Compound, Space group, System, Method, Remark, Top optical phonon [cm⁻¹], experimental value
Mg2Mn5STe6, "R3m, No. 160", fixed Mg2Zn5STe6 cell, GGA-PBEsol, without LO-TO splitting, 368, -
LiRh2Ga, "Fm-3m, No. 225", -, PET-OMat-S (machine-learned potential), without LO-TO splitting, 425, -
TiMoNiAl, "F-43m, No. 216", -, SOGGA11, without LO-TO splitting, 288, -
KHBr2, "R-3m, No. 166", -, GGA-PBEsol, without LO-TO splitting, 975, -
HfZrRuZn, "I4/mmm, No. 139", fixed HfNbRuZn cell, GGA-PBEsol, without LO-TO splitting, 250, -
AuSn2In, "I-4m2, No. 119", -, PET-OMat-S (machine-learned potential), without LO-TO splitting, 117, -
Mg3MoN4, "Pmn2_1, No. 31", -, PET-OMAD-S (machine-learned potential), without LO-TO splitting, 886, -
CrB-type YSi, -, "-4.5% strain along [010], no Poisson relaxation", CHGNet 0.3.0 (machine-learned potential), without LO-TO splitting, 245, -
CsCl-type CoSi, Pm-3m, +0.5% uniaxial strain along [001], PET-OMat-S (machine-learned potential), without LO-TO splitting, 266, "unstrained CoSi (B20 cubic, P213): highest zone-centre phonon = 423.4 cm⁻¹ (single crystal, 40 K, inelastic neutron scattering)"
Sc2MnNi2Sn, "P-3m1, No. 164", fixed Sc2MnRu2Sn cell, GGA-PBEsol, without LO-TO splitting, 250, -
PbS2, "Fd-3m, No. 227", -, MACE-MPA-0 (machine-learned potential), without LO-TO splitting, 266, -
ZrTiTe4, P2/m, at 1.5 GPa, optB88-vdW, without LO-TO splitting, 242, -
hcp Au, P63/mmc, -, LDA, without LO-TO splitting, 179, -
La2Ir2Cu, "Immm, No. 71", -, PET-OMat-S (machine-learned potential), without LO-TO splitting, 201, -
wurtzite ZnO, P63mc, +4.5% shear strain between [1-100] and [11-20], r²SCAN, without LO-TO splitting, 543, "unstrained ZnO (P63mc): highest zone-centre phonon = 551.7 cm⁻¹ (single crystal, 10 K, inelastic neutron scattering)"
SrLaPd6Au4, Immm, -, MACE-MPA-0 (machine-learned potential), without LO-TO splitting, 204, -
ZrAuCu4, "F-43m, No. 216", (111)-plane biaxial strain: -1.6%, EAM (force field), without LO-TO splitting, 371, -
BeCd3SeTe3, "Cm, No. 8", fixed BeZn3SeTe3 cell, GGA-PBEsol, without LO-TO splitting, 555, -
ordered Mg0.25Zn0.75Te, "R3m, No. 160", -, r²SCAN, without LO-TO splitting, 283, -
MnVF6, R-3, -, PET-OMat-S (machine-learned potential), without LO-TO splitting, 575, -
CdY2PbO6, "R3, No. 146", -, SevenNet-l3i5 (machine-learned potential), without LO-TO splitting, 547, -
Cs2AlCl5, "P4/mmm, No. 123", -, GGA-PBEsol, without LO-TO splitting, 381, -
wolframite-type ScNbO4, -, (001)-plane biaxial strain: +1%, r²SCAN, without LO-TO splitting, 810, -
In2S2Se, "R-3m, No. 166", -, HSE06+D3, without LO-TO splitting, 293, -
RbLiTeI6, P312, -, r²SCAN, without LO-TO splitting, 217, -
GaAlBAs3, "Imm2, No. 44", -, PBEsol+D3(BJ)-ATM, without LO-TO splitting, 590, -
AgCdAsS4, "I-4, No. 82", fixed AgZnAsS4 cell, GGA-PBEsol, without LO-TO splitting, 387, -
AuAsTe4, "C2/m, No. 12", "+1.5% strain along [100], no Poisson relaxation", MACE-MPA-0 (machine-learned potential), without LO-TO splitting, 138, -
Sn4CdS3Se2, "I4mm, No. 107", -, r²SCAN, without LO-TO splitting, 244, -
NbPd2, "Immm, No. 71", -, GGA-PBEsol, without LO-TO splitting, 200, -
KRhSe2, R3m, -, r²SCAN, without LO-TO splitting, 229, -
Mo3Co3Al2, R32, -, EAM (force field), without LO-TO splitting, 311, -